{"formula": "γ-LiBO₂", "lab value": "LiBO2 (P21/c): optical gap 7.56 eV (vacuum-UV transmission cutoff)", "xc": "G0W0@r²SCAN", "minimum direct G0W0 band gap (r2SCAN starting point) [eV]": 10.92, "lowest direct bandgap relative to the fundamental bandgap (one-shot GW from r2SCAN) [eV]": 0.09}
{"formula": "NaBaInAs2", "sg": "I-4m2", "xc": "r²SCAN+rVV10", "ΔHf [eV atom⁻¹]": -0.83}
{"formula": "cubic NaLi₂P", "sg": "Fm3̄m", "xc": "the RPA on the volume (on PBEsol's orbitals)", "RPA equilibrium volume [A^3/atom]": 14.98}
{"formula": "NaLaTe2", "sg": "R-3m", "xc": "HSE06", "calculated smallest valence-to-conduction band separation at the same k-point [eV]": 2.85}
{"formula": "tetragonal CuO", "sg": "P4₂/mmc", "lab value": "CuO (C2/c): ordered moment 0.64 μB (for Cu)", "xc": "r2SCAN", "largest site-resolved magnetic moment [μB]": 0.58, "μ0M [T]": 0.00, "energy by which FM order is favored over the best competing order [meV per magnetic atom]": -39}
{"formula": "tetragonal BeB₂O₄", "sg": "I4̄2d", "xc": "r2SCAN", "calculated density [g/cm³]": 3.43, "cohesive energy Ec [eV atom⁻¹]": 6.52}
{"formula": "monoclinic PdBi", "sg": "P2₁/c", "xc": "r2SCAN", "ΔHf [eV atom⁻¹]": -0.19}
{"formula": "tetragonal ordered CoI₀.₅Br₂.₅", "sg": "P4₁2₁2", "xc": "r²SCAN+rVV10", "calculated density [g/cm³]": 4.20, "formation energy with respect to competing phases [meV/atom]": 96, "cohesive energy Ec [eV atom⁻¹]": 2.73}
{"formula": "monoclinic MgNiS₄", "sg": "P2₁/c", "xc": "r2SCAN", "volume per atom [A^3/atom]": 17.1}
{"formula": "CaZn5", "sg": "P6/mmm", "lab value": "formation enthalpy -33 kcal/mol (hexagonal, 298 K)", "xc": "r2SCAN", "ΔHf [eV atom⁻¹]": -0.27}
{"formula": "cubic Pa₃Ir₃Sb₄", "sg": "I4̄3d", "xc": "r2SCAN", "ΔHf [eV atom⁻¹]": -0.90}
{"formula": "tetragonal Cs₄TlSbCl₁₂", "sg": "P4/mmm", "xc": "r²SCAN+rVV10", "ΔHf [eV atom⁻¹]": -1.68}
{"formula": "cubic K₂PtI₆", "sg": "Fm3̄m", "lab value": "K2PtI6 (P4/mnc): volume 37.90 Å³/atom (diffraction)", "xc": "r²SCAN+rVV10", "volume per atom [A^3/atom]": 38.0}
{"formula": "monoclinic CuTe₂F", "sg": "P2₁", "xc": "r²SCAN+rVV10", "total magnetic moment per atom [μ_B/atom]": 0.00}
{"formula": "monoclinic CrVO₃F", "sg": "P2₁", "xc": "r²SCAN+U", "energy by which FM order is favored over the best competing order [meV per magnetic atom]": 11}
{"formula": "tetragonal ThIrP", "sg": "I4₁md", "xc": "r2SCAN", "calculated density [g/cm³]": 12.57, "cohesive energy Ec [eV atom⁻¹]": 6.89, "D(EF) [per eV per atom]": 0.526}
{"formula": "rhombohedral NiCoSe₂O₆", "sg": "R3", "xc": "a learned potential, which relaxed it where DFT didn't", "MLFF-relaxed volume [A^3/atom]": 11.43, "formation energy after relaxation with a machine-learned potential only [eV atom⁻¹]": -0.981, "distance to the convex hull for the structure optimised solely with a machine-learnt potential [meV/atom]": 146}
{"formula": "monoclinic KNaPtTe₂", "sg": "C2/m", "xc": "r²SCAN+rVV10", "calculated density [g/cm³]": 5.77, "cohesive energy Ec [eV atom⁻¹]": 3.48}
{"formula": "trigonal Co₃Si₂O₅(OH)₄", "sg": "P31m", "xc": "r²SCAN+rVV10", "volume per atom [A^3/atom]": 9.8}
{"formula": "Be5(BF4)2F8", "sg": "C2", "xc": "DD-r²SCANH", "calculated Eg [eV]": 15.05}
{"formula": "orthorhombic HfOs₂B", "sg": "Pnma", "xc": "r2SCAN", "volume per atom [A^3/atom]": 13.3}
{"formula": "orthorhombic LaTcO₂N", "sg": "Pnma", "xc": "r2SCAN", "calculated density [g/cm³]": 7.49, "formation energy with respect to competing phases [meV/atom]": 125, "cohesive energy Ec [eV atom⁻¹]": 6.18}
{"formula": "orthorhombic BaReO₃Cl₃", "sg": "Pmn2₁", "xc": "r²SCAN+rVV10", "volume per atom [A^3/atom]": 21.7}
{"formula": "orthorhombic Ba₂LaGaTe₅", "sg": "Cmc2₁", "xc": "HSE06, on r²SCAN+rVV10's cells", "pressure derivative of the energy gap calculated with HSE06 [meV per GPa]": -59, "HSE06 hydrostatic gap deformation potential ∂Eg/∂ln V [eV]": 1.79}